First-principles data

## LiAlS2 (#122)
vdW-DF3-opt1 results
second-order elastic constant C33: 65.80 GPa
second-order elastic constant C44: 35.37 GPa
VRH Poisson's ratio: 0.303
vL (polycrystal): 6.154 km/s
polycrystalline transverse sound velocity: 3.268 km/s
Debye temperature from elastic constants: 403.8 K

## HfZr3N4 (C2/m)
SCAN results
density of electronic states g(E) within roughly 0.2 eV on either side of the Fermi level: 0.307 states/eV per atom

## Ni2CoSi (F-43m)
PBEsol results
remark: without LO-TO splitting
top zone-centre optical mode: 308 1/cm

## tetragonal WO3 (#130), +1.5% uniaxial strain along [001]
LDA results
remark: doubtful
reciprocal of the direction-averaged inverse hole effective mass: 1.780 m_0

## Ba3RuFe2S9 (P-3m1)
PBEsol results
crystallographic density Dx: 4.992 g/cm3
mean nearest-neighbour distance: 2.516 Å
a-axis lattice constant: 6.588 Å
unit-cell edge length c: 8.083 Å
mean distance between the sulfur site and the 2 closest atoms: 2.331 Å

## Zr3InN (Pm-3m), -3% uniaxial strain along [001]
LDA results
remark: doubtful
energy relative to the unstrained structure: 3.044 meV/atom

## C14H6Mn2O6 (P-1), at 6 GPa
rVV10 results
V/N: 9.4 Å^3/atom
experiment: C14H6Mn2O6 (P-1) at ambient pressure: volume = 12.14 Å³/atom (150 K, diffraction)

## BeHg2ZnTe4 (#115)
LDA results
remark: doubtful: the gap is so narrow that the bands may be inverted
CBM effective mass: 0.03 m_0